Crystal & Space group & System & Method & Result & measured \\
\hline
Ni$_2$BiBr & R$\bar{3}$m & at 2 GPa & r2SCAN & volume 18.1 Å³ per atom & - \\
DyMn$_2$Ge & Pnma & - & PBE & volume 17.6 Å³ per atom & - \\
Fe$_2$CoNiB$_2$ & Fmm2 & - & SCAN & density of states within about 0.2 eV of the Fermi level 0.540 states/eV per atom; spin polarisation near the Fermi level -41.25 %; largest spin moment on one atom 2.238 μB & - \\
NiMnSb & I$\bar{4}$m2 & lattice parameters set to AuMnSb values & PBEsol & density of states within about 0.4 eV of the Fermi level 0.644 states/eV per atom; largest spin moment on one atom 4.081 μB & unstrained NiMnSb (F-43m): ordered moment 3.79 μB (for Mn, 15 K, polarized neutron scattering) \\
YSc$_2$In$_2$N$_5$ & R3m & - & PBEsol & lattice constant a 3.294 Å; lattice constant c 39.42 Å; density 6.434 g/cm³; mean distance to the nearest neighbour 2.289 Å; shortest distance from Sc to its first shell of neighbours 2.248 Å; longest distance from Sc to its first shell of neighbours 2.300 Å & - \\
ε-InSe & P-6m2 & - & r2SCAN & computed band gap 0.69 eV & band gap 1.31 eV (4 K, near-band-edge photoluminescence peak) \\
Si$_2$CGe & P3m1 & - & PBEsol & energy of formation 0.32 eV per atom & - \\
TiRhAl$_2$ & Pmc2$_1$ & - & PBEsol & density of states within about 0.2 eV of the Fermi level 0.837 states/eV per atom & - \\
4H-zinc sulfide & P6$_3$mc & under biaxial strain of +0.75% in the (0001) plane & PBEsol & volume 19.4 Å³ per atom & unstrained ZnS (4-layer polytype, P63mc): volume 19.81 Å³/atom (diffraction) \\
tetragonal thallium indium ditelluride & I4/mcm & - & r2SCAN & volume 34.1 Å³ per atom & volume 32.38 Å³/atom (diffraction) \\
WVO$_4$ & Cmmm & - & PBE & net moment 0.35 μB per atom & - \\
wurtzite CdO & P63mc & - & SevenNet-0 (machine-learned potential) & bulk modulus 87 GPa & CdO (Fm-3m): bulk modulus 140 GPa \\
Al$_2$AsP & P$\bar{4}$m2 & +1.5% uniaxial strain parallel to [001] & GFN1-xTB (tight binding) & energy relative to the unstrained cell 0.891 meV/atom; uniaxial stress, positive in tension 0.918 GPa & - \\
InGaPAs & Pm & under biaxial strain of +2.4% in the (100) plane & PBEsol & energy relative to the unstrained cell 7.820 meV/atom; mean in-plane stress, positive in tension 2.226 GPa & - \\
RbAlSiO4 & P63 & - & SevenNet-l3i5 (machine-learned potential) & bulk modulus 62 GPa & - \\
B2 ScAl & Pm-3m & - & PBE & density of states within about 0.2 eV of the Fermi level 0.415 states/eV per atom; mean Fermi velocity 4.587 10⁵ m/s; shear modulus (Hill average) 41.24 GPa; Young's modulus (Hill average) 104.9 GPa; elastic constant C11 92.44 GPa; elastic constant C12 68.96 GPa & - \\
4H-silicon carbide & - & at 10 GPa & vdW-DF & computed band gap 2.50 eV & SiC (4H, P63mc) at ambient pressure: band gap 3.26 eV (300 K) \\
BaAl$_2$ZrO$_6$ & R32 & - & rigid-ion Morse (force field) & volume 10.9 Å³ per atom & - \\
β-pyrochlore CsOs$_2$O$_6$ & - & under biaxial strain of -1.5% in the (001) plane & PBEsol & volume 14.1 Å³ per atom & - \\
GeS & - & sheet, +1% biaxial strain in its plane & PET-OMat-S (machine-learned potential) & lowest optical phonon at the zone centre (negative if imaginary) 89.23 cm⁻¹ & - \\
FeNi$_3$B$_4$ & Pm & - & PBEsol & density of states within about 0.2 eV of the Fermi level 0.421 states/eV per atom; spin polarisation near the Fermi level -7.42 %; largest spin moment on one atom 0.596 μB & - \\
ZrNi$_6$Ge$_3$Si$_3$ & P$\bar{6}$m2 & - & PBEsol & energy of formation -0.52 eV per atom & - \\
TiSi$_3$C$_4$ & P3m1 & - & PET-OMAD-S (machine-learned potential) & energy of formation -0.17 eV per atom & - \\
Co4HfZrSi4 & C2/m & +0.75% biaxial strain in the (100) plane & PET-OMAD-S (machine-learned potential) & energy relative to the unstrained cell 1.536 meV/atom; mean in-plane stress, positive in tension 2.445 GPa & - \\